coesite (SiO2) [C2/c], -2.4% uniaxial strain along [001]
functional: hybrid DFT (HSE06)
remark: doubtful: a label or description may not fit the structure that was computed
calculated lowest direct band-gap energy E_dir: 7.926 eV
measured: unstrained SiO2 (P42/mnm): optical gap = 8.75 eV (single crystal, 290 K, optical absorption threshold)

Ba2MgSe2F2 [P-4m2], on the lattice of Ba2CdSe2F2
functional: hybrid DFT (HSE06)
calculated lowest direct band-gap energy E_dir: 3.517 eV

HgZnSeTe [P3m1]
functional: hybrid DFT (HSE06)
calculated lowest direct band-gap energy E_dir: 0.203 eV

molybdenum tungsten telluride (Mo3WTe8) [Imm2]
functional: r2SCAN+rVV10
calculated lowest direct band-gap energy E_dir: 1.029 eV

titanium oxide (TiO2) [P63/mmc]
functional: hybrid DFT (HSE06)
calculated lowest direct band-gap energy E_dir: 4.925 eV
median optical transition energy: 8.319 eV
measured: TiO2 (anatase, I41/amd): smallest direct gap = 3.5 eV

AlPO4 [P6422]
functional: HSE06@PBE
calculated lowest direct band-gap energy E_dir: 7.487 eV

FeSi2C6P6 [P-31m]
functional: r2SCAN0
calculated lowest direct band-gap energy E_dir: 1.538 eV

HgCdSeTe [P3m1], -1.2% uniaxial strain along [1-100]
functional: hybrid DFT (HSE06)
calculated lowest direct band-gap energy E_dir: 0.161 eV

Mg2Be3Se4Te [Imm2]
functional: hybrid DFT (HSE06)
calculated lowest direct band-gap energy E_dir: 2.644 eV

aluminum gallium nitride (AlGa3N4) [Amm2], on the lattice of AlIn3N4
functional: TPSSh
calculated lowest direct band-gap energy E_dir: 1.536 eV
measured: AlGa3N4 (alloy, P63mc): band gap = 3.95 eV (film, 106 nm, 300 K, spectroscopic ellipsometry)

CuNbS3 [R-3]
functional: GW (G₀W₀@HSE06)
calculated lowest direct band-gap energy E_dir: 0.735 eV
median optical transition energy: 1.702 eV

CaPbTl2Se2I2 [R3m], on the lattice of CaPbTl2Se2Br2
functional: hybrid DFT (HSE06)
calculated lowest direct band-gap energy E_dir: 1.788 eV

Ba3As2Sb [P-62m]
functional: PBEsol+D3
remark: doubtful: the gap is so narrow that the bands may be crossed or inverted
calculated lowest direct band-gap energy E_dir: 0.317 eV

Sr6N2BiAs [Fm-3m], on the lattice of Sr6N2BiSb
functional: hybrid DFT (HSE06)
calculated lowest direct band-gap energy E_dir: 1.125 eV

In2TeS [Ima2], -1.2% biaxial strain in the (001) plane
functional: hybrid DFT (HSE06)
calculated lowest direct band-gap energy E_dir: 0.306 eV

barium calcium oxide (BaCaO2) [P4/mmm]
functional: hybrid DFT (HSE06)
calculated lowest direct band-gap energy E_dir: 3.527 eV
Voigt–Reuss–Hill shear modulus: 49.32 GPa
aggregate Young's modulus Y (VRH): 124.8 GPa
elastic constant C11: 152.0 GPa
elastic constant C12: 57.00 GPa
elastic constant C13: 54.53 GPa

BaCu2Se2 [Pnma], +1.5% biaxial strain in the (001) plane
functional: GLLB-SC
calculated lowest direct band-gap energy E_dir: 1.600 eV
measured: unstrained BaCu2Se2 (Pnma): band gap = 1.8 eV (powder, 295 K, diffuse reflectance)

lithium iridium selenide (LiIrSe2) [P-3m1], at 4 GPa
functional: hybrid DFT (HSE06)
calculated lowest direct band-gap energy E_dir: 1.771 eV

HfGa2F8 [C2/m]
functional: HSE12s
calculated lowest direct band-gap energy E_dir: 5.699 eV

Ge6TeSe3S2 [P1], -2% biaxial strain in the (001) plane
functional: mBJ
calculated lowest direct band-gap energy E_dir: 0.241 eV

C10O10Mn2 [C2/c], on the lattice of C10O10Tc2
functional: hybrid DFT (HSE06)
calculated lowest direct band-gap energy E_dir: 3.792 eV

magnesium cadmium tin oxide (Mg2CdSn3O6) [Cm]
functional: PBEsol+D3
calculated lowest direct band-gap energy E_dir: 1.511 eV

BiS2 [C2/m], on the lattice of SbS2
functional: HSE06+D3
calculated lowest direct band-gap energy E_dir: 1.447 eV

Mg2Zn5STe6 [Cm]
functional: PBE0-1/3
calculated lowest direct band-gap energy E_dir: 3.282 eV